DFT results

At the LDA+U level, SbFeO$_3$ in R3c, No. 161 (+0.5% isotropic strain within the (0001) plane) shows a net magnetic moment of 0.0 μB per atom.
At the GGA-PBE level, Pb$_2$CoLi$_6$ in P$\bar{6}$2m, No. 189 shows a net magnetic moment of 0.1 μB per atom.
According to GGA-PBEsol, Li4RuIrO6 in C2 (+2.4% biaxial strain in the (010) plane, other dimensions held) has a net magnetic moment of 0.2 μB per atom.
According to GGA-PBE, Co$_6$Ta$_7$B$_8$ in P6/m, No. 175 has a net magnetic moment of 0.1 μB per atom.
According to GGA-PBE, A-site-ordered perovskite BaLaCo2O6 in P4/mmm (+3% shear strain between [001] and [110]) (remark: doubtful) has a net magnetic moment of 0.4 μB per atom. As measured, unstrained Ba0.5La0.5CoO3 (P4/mmm) has a saturation moment per atom of 0.4 μB (5 K, SQUID magnetometry).
According to mBJ, Co$_2$SiWO$_7$ in Cm, No. 8 has a net magnetic moment of 0.5 μB per atom.
At the r²SCAN level, Ni$_8$CoFe$_2$Mn in P4mm, No. 99 shows a net magnetic moment of 1.4 μB per atom.
According to r²SCAN, Cu3Au-type Ni$_3$Pt has a net magnetic moment of 0.7 μB per atom. Experiment gives it a saturation moment per atom of 0.415 μB (Cu3Au type, 0 K, ordered state).
At the GGA-PBEsol level, BiMnO3 in R3c (on the lattice of BiNiO3) shows a net magnetic moment of 0.8 μB per atom. Experimentally, unstrained BiMnO3 (monoclinic distorted perovskite, C2/c) has a saturation moment per atom of 0.72 μB (ceramic, 5 K, magnetometry).
At the GGA-PBEsol level, RhPtCoFe in Pmmm, No. 47 (same cell size and shape as FeCoPtNi) shows a net magnetic moment of 1.1 μB per atom.
According to RPBE, orthorhombic CrAs (-2.4% isotropic strain within the (100) plane) has a net magnetic moment of 1.2 μB per atom. When CrAs (zincblende, F-43m) is measured, the saturation moment per atom is 1.5 μB (film, 300 K, epitaxial on GaAs(001), field in plane, SQUID magnetometry).
At the GGA-PBE level, C1b SnPtMn (under 3 GPa) shows a net magnetic moment of 1.2 μB per atom. In the lab, SnPtMn (C1b, F-43m) at ambient pressure shows a saturation moment per atom of 1.17 μB.
At the GGA-PBE level, NiCaSi$_2$O$_6$ clinopyroxene shows a net magnetic moment of 0.2 μB per atom.
According to PW91, Pt3Fe in P4/mmm (+1.2% biaxial strain in the (001) plane) has a net magnetic moment of 0.0 μB per atom. In the lab, unstrained Pt3Fe (disordered, Fm-3m) shows a saturation moment per atom of 1 μB (disordered by plastic deformation, 24.9 at.% Fe).
At the GGA-PBE level, NiCoFe$_2$B$_4$ in Pm, No. 6 shows a net magnetic moment of 0.2 μB per atom.
At the GGA-PBE level, CrMoGe$_2$S$_2$ in P2/m, No. 10 (remark: not the ground state) shows a net magnetic moment of 0.2 μB per atom.